Relaxed structures from a DFT study of interstitial Au in ZnTe (F-43m)

They can include metastable forms and reference structures, such as a clean host or a free molecule. Learned potentials proposed many of the starting structures, and made any amorphous part.

A periodic cell (AuTe27Zn27, charge +1), relaxed in DD-RSH-CAM:
55
Lattice="9.1221 0 -9.1221 0 9.1221 -9.1221 9.1221 9.1221 0" pbc="T T T"
Te 10.67 10.558 -16.799
Te 16.775 16.648 -16.791
Te 13.652 13.693 -16.723
Zn 15.164 12.189 -15.181
Te 10.45 13.631 -13.823
Te 10.636 7.584 -13.681
Te 7.587 10.611 -13.685
Te 13.642 10.645 -13.676
Te 16.703 13.686 -13.663
Te 13.745 16.857 -13.732
Au 12.856 14.426 -12.897
Zn 9.126 9.107 -12.177
Zn 15.164 9.11 -12.184
Zn 6.181 6.136 -12.093
Zn 12.066 12.059 -12.121
Te 13.667 7.585 -10.657
Te 16.774 10.558 -10.696
Te 7.581 13.665 -10.658
Te 10.693 16.635 -10.722
Te 10.63 4.551 -10.648
Te 7.621 7.654 -10.584
Te 4.558 10.649 -10.642
Te 10.57 10.627 -10.597
Te 13.77 13.62 -10.482
Zn 12.163 9.117 -9.155
Zn 9.179 18.15 -9.203
Zn 6.224 2.864 -9.076
Zn 12.157 3.052 -9.136
Zn 3.035 6.078 -9.077
Zn 9.122 6.062 -9.131
Zn 6.054 9.155 -9.091
Zn 9.078 12.195 -9.088
Te 7.587 4.548 -7.612
Te 4.558 7.598 -7.592
Te 10.574 7.663 -7.643
Te 13.67 10.612 -7.61
Te 7.563 10.671 -7.579
Te 10.638 13.665 -7.588
Zn 6.222 0.023 -6.241
Zn 9.045 2.855 -6.25
Zn 12.113 6.177 -6.205
Zn 3.047 3.04 -6.078
Zn 0.006 6.059 -6.059
Zn 6.059 6.07 -6.079
Zn 3.034 9.102 -6.07
Zn 9.081 9.159 -6.07
Te 4.553 4.549 -4.565
Te 7.567 7.606 -4.584
Te 10.634 10.646 -4.574
Zn 6.064 3.039 -3.054
Zn 9.056 6.078 -3.07
Zn 9.126 12.167 -3.052
Zn 3.028 0.045 -3.038
Zn 3.031 6.068 -3.044
Zn 6.054 6.06 -0.028

A periodic cell (AuTe27Zn27, net moment 1 μB), relaxed in DD-RSH-CAM:
55
Lattice="9.1221 0 -9.1221 0 9.1221 -9.1221 9.1221 9.1221 0" pbc="T T T"
Te 13.695 13.681 -16.819
Te 10.641 10.642 -16.728
Te 16.726 16.724 -16.727
Te 10.646 7.603 -13.679
Te 7.604 10.64 -13.678
Te 13.682 10.561 -13.68
Au 13.67 13.634 -13.674
Te 10.552 13.679 -13.674
Te 16.818 13.68 -13.695
Te 13.682 16.823 -13.688
Zn 6.079 6.09 -12.166
Zn 9.11 9.113 -12.166
Zn 12.116 12.133 -12.111
Te 10.643 4.565 -10.643
Te 7.6 7.591 -10.643
Te 13.678 7.604 -10.646
Te 4.569 10.64 -10.642
Te 10.612 10.603 -10.615
Te 16.728 10.644 -10.642
Te 7.603 13.672 -10.645
Te 10.643 16.724 -10.643
Te 13.671 13.678 -10.547
Zn 6.1 3.026 -9.097
Zn 3.02 6.107 -9.087
Zn 9.121 6.084 -9.125
Zn 6.081 9.117 -9.132
Zn 12.166 9.114 -9.111
Zn 9.12 12.168 -9.118
Te 7.603 4.565 -7.603
Te 4.568 7.604 -7.599
Te 10.636 7.595 -7.606
Te 7.621 10.61 -7.623
Te 13.677 10.64 -7.605
Te 10.644 13.672 -7.601
Zn 6.103 0.036 -6.103
Zn 3.047 3.047 -6.078
Zn 9.1 3.027 -6.098
Zn 0.035 6.105 -6.103
Zn 6.082 6.086 -6.079
Zn 12.164 6.095 -6.087
Zn 3.025 9.108 -6.098
Zn 9.132 9.119 -6.079
Zn 6.121 12.145 -6.118
Te 4.563 4.56 -4.562
Te 7.601 7.603 -4.567
Te 10.642 10.641 -4.569
Zn 3.023 0.036 -3.023
Zn 0.028 3.029 -3.027
Zn 6.08 3.047 -3.044
Zn 3.045 6.085 -3.043
Zn 9.092 6.106 -3.021
Zn 6.101 9.106 -3.024
Zn 0.002 0.004 -0.002
Zn 3.027 3.028 -0.025
Zn 6.105 6.106 -0.035

A periodic cell (AuTe27Zn27, charge -1), relaxed in DD-RSH-CAM:
55
Lattice="9.1221 0 -9.1221 0 9.1221 -9.1221 9.1221 9.1221 0" pbc="T T T"
Te 13.717 13.684 -16.875
Te 10.649 10.649 -16.719
Te 16.729 16.728 -16.727
Zn 15.199 12.184 -15.197
Zn 12.23 15.156 -15.147
Te 10.638 7.614 -13.671
Te 13.683 10.511 -13.676
Te 7.614 10.635 -13.672
Au 13.666 13.611 -13.675
Te 10.499 13.679 -13.651
Te 16.874 13.678 -13.718
Te 13.679 16.888 -13.692
Zn 12.161 6.091 -12.159
Zn 15.13 15.148 -12.235
Zn 9.099 9.105 -12.136
Zn 12.154 12.168 -12.147
Te 7.559 7.546 -10.686
Te 10.634 4.575 -10.632
Te 13.67 7.613 -10.637
Te 4.574 10.633 -10.632
Te 10.623 10.614 -10.628
Te 16.722 10.651 -10.649
Te 7.607 13.666 -10.645
Te 10.643 16.727 -10.642
Te 13.646 13.673 -10.489
Zn 9.125 0.015 -9.123
Zn 6.09 3.037 -9.089
Zn 3.02 6.108 -9.068
Zn 9.12 6.123 -9.127
Zn 6.116 9.111 -9.143
Zn 12.135 9.109 -9.102
Zn 9.12 12.146 -9.116
Te 7.614 4.574 -7.613
Te 4.578 7.617 -7.608
Te 10.672 7.555 -7.57
Te 7.607 10.622 -7.607
Te 13.671 10.635 -7.615
Te 10.643 13.666 -7.604
Zn 6.1 0.053 -6.1
Zn 3.046 3.042 -6.079
Zn 9.095 3.04 -6.086
Zn 0.054 6.105 -6.104
Zn 6.088 6.092 -6.086
Zn 3.032 9.098 -6.092
Zn 9.142 9.114 -6.11
Te 4.563 4.565 -4.562
Te 7.608 7.614 -4.576
Te 10.634 10.637 -4.575
Zn 3.026 0.052 -3.027
Zn 0.036 3.041 -3.038
Zn 6.081 3.041 -3.042
Zn 9.075 6.108 -3.02
Zn 6.098 9.093 -3.026
Zn 6.109 6.108 -0.054
Zn 3.038 3.039 -0.03

A periodic cell (AuTe27Zn27, net moment 1 μB), relaxed in DD-RSH-CAM:
55
Lattice="9.1221 0 -9.1221 0 9.1221 -9.1221 9.1221 9.1221 0" pbc="T T T"
Te 10.645 10.619 -16.75
Te 13.661 13.709 -16.821
Te 16.731 16.714 -16.749
Zn 15.078 12.273 -15.1
Te 10.625 7.598 -13.679
Te 7.593 10.635 -13.685
Te 10.532 13.652 -13.698
Te 16.803 13.699 -13.686
Te 13.693 16.824 -13.716
Te 13.632 10.565 -13.648
Au 13.433 13.809 -13.469
Zn 6.114 6.107 -12.168
Zn 12.152 6.082 -12.169
Zn 9.087 9.101 -12.167
Zn 12.058 12.061 -12.068
Te 16.729 10.623 -10.664
Te 7.595 13.67 -10.651
Te 10.66 16.703 -10.674
Te 10.625 4.566 -10.648
Te 7.573 7.613 -10.614
Te 13.657 7.601 -10.645
Te 4.557 10.636 -10.649
Te 10.543 10.59 -10.568
Te 13.676 13.648 -10.547
Zn 6.113 2.994 -9.104
Zn 3.019 6.087 -9.102
Zn 9.104 6.08 -9.13
Zn 12.145 9.106 -9.109
Zn 6.073 9.157 -9.089
Zn 9.046 12.158 -9.064
Te 7.589 4.555 -7.607
Te 4.553 7.595 -7.606
Te 10.58 7.622 -7.604
Te 13.662 10.635 -7.614
Te 10.631 13.665 -7.613
Te 7.505 10.698 -7.529
Zn 6.115 0.037 -6.136
Zn 9.091 2.993 -6.131
Zn 0.027 6.095 -6.109
Zn 6.067 6.08 -6.08
Zn 12.138 6.126 -6.143
Zn 3.02 9.097 -6.094
Zn 9.065 9.163 -6.093
Zn 12.152 12.166 -6.085
Te 4.546 4.553 -4.567
Te 7.59 7.596 -4.571
Te 10.627 10.636 -4.58
Zn 3.028 0.032 -3.05
Zn 0.017 3.032 -3.044
Zn 6.069 3.046 -3.047
Zn 9.092 6.091 -3.036
Zn 6.079 9.096 -3.036
Zn 3.024 3.034 -0.033
Zn 6.091 6.099 -0.044
Zn 9.135 9.103 -0.034

A periodic cell (AuTe27Zn27, charge +1), relaxed in HSE06:
55
Lattice="9.1221 0 -9.1221 0 9.1221 -9.1221 9.1221 9.1221 0" pbc="T T T"
Zn 9.211 9.176 -18.166
Te 13.713 13.744 -16.887
Te 10.721 10.683 -16.651
Te 16.804 16.769 -16.664
Au 12.962 12.878 -14.448
Te 10.637 7.565 -13.661
Te 7.594 10.628 -13.67
Te 10.504 13.731 -13.656
Te 16.731 13.653 -13.683
Te 13.681 16.712 -13.695
Te 13.729 10.443 -13.581
Zn 9.091 9.084 -12.174
Zn 15.174 15.164 -12.186
Zn 12.092 12.122 -12.043
Zn 9.107 15.342 -12.005
Te 10.644 4.558 -10.656
Te 7.567 7.556 -10.671
Te 4.578 10.634 -10.656
Te 13.699 7.583 -10.627
Te 10.594 10.585 -10.623
Te 16.802 10.669 -10.57
Te 7.628 13.674 -10.629
Te 13.675 13.655 -10.631
Te 10.714 16.77 -10.574
Zn 9.093 6.056 -9.152
Zn 6.055 9.081 -9.152
Zn 6.073 3.037 -9.103
Zn 3.062 6.055 -9.09
Zn 12.181 9.123 -9.115
Zn 9.13 12.161 -9.095
Te 10.597 7.603 -7.652
Te 7.592 4.555 -7.602
Te 4.577 7.573 -7.59
Te 7.599 10.58 -7.637
Te 13.684 10.627 -7.597
Te 10.652 13.658 -7.591
Zn 6.077 0.009 -6.07
Zn 3.055 3.033 -6.075
Zn 9.076 3.023 -6.089
Zn 0.023 6.046 -6.061
Zn 6.087 6.067 -6.063
Zn 12.123 6.188 -6.139
Zn 3.041 9.052 -6.063
Zn 9.136 9.125 -6.07
Zn 6.197 12.095 -6.115
Te 4.571 4.547 -4.556
Te 7.629 7.583 -4.553
Te 10.654 10.63 -4.567
Zn 3.064 0.011 -3.057
Zn 0.027 3.037 -3.051
Zn 6.091 3.052 -3.039
Zn 3.06 6.066 -3.041
Zn 6.261 9.052 -2.876
Zn 3.037 3.028 -0.051
Zn 6.252 6.221 -0.032

A periodic cell (AuTe27Zn27, charge +1), relaxed in DD-RSH-CAM:
55
Lattice="9.1221 0 -9.1221 0 9.1221 -9.1221 9.1221 9.1221 0" pbc="T T T"
Zn 9.223 9.185 -18.157
Te 13.724 13.748 -16.882
Te 16.811 16.776 -16.663
Te 10.734 10.695 -16.639
Au 12.942 12.864 -14.463
Te 10.637 7.565 -13.66
Te 7.593 10.629 -13.67
Te 16.728 13.648 -13.689
Te 10.504 13.74 -13.65
Te 13.677 16.71 -13.7
Te 13.737 10.449 -13.57
Zn 9.087 9.079 -12.176
Zn 15.169 15.157 -12.193
Zn 12.082 12.115 -12.04
Zn 9.109 15.345 -12.001
Te 10.645 4.559 -10.656
Te 7.559 7.548 -10.679
Te 4.578 10.635 -10.658
Te 13.7 7.582 -10.628
Te 10.588 10.578 -10.621
Te 16.81 10.671 -10.562
Te 7.629 13.673 -10.629
Te 13.67 13.652 -10.633
Te 10.717 16.776 -10.568
Zn 9.088 6.053 -9.157
Zn 6.052 9.076 -9.157
Zn 6.258 15.346 -9.152
Zn 6.071 3.037 -9.105
Zn 3.063 6.054 -9.09
Zn 12.184 9.122 -9.117
Zn 9.129 12.161 -9.094
Te 10.59 7.606 -7.661
Te 7.59 4.556 -7.603
Te 4.577 7.575 -7.588
Te 7.598 10.573 -7.643
Te 13.684 10.627 -7.598
Te 10.652 13.659 -7.591
Zn 6.077 0.008 -6.07
Zn 3.055 3.032 -6.076
Zn 9.076 3.029 -6.084
Zn 0.022 6.044 -6.06
Zn 6.087 6.067 -6.063
Zn 12.114 6.191 -6.149
Zn 3.048 9.054 -6.055
Zn 9.136 9.125 -6.069
Zn 6.194 12.084 -6.121
Te 4.57 4.547 -4.557
Te 7.629 7.583 -4.554
Te 10.653 10.63 -4.567
Zn 3.065 0.01 -3.059
Zn 0.026 3.038 -3.052
Zn 6.091 3.053 -3.038
Zn 3.061 6.066 -3.04
Zn 6.268 9.053 -2.87
Zn 3.044 3.035 -0.05
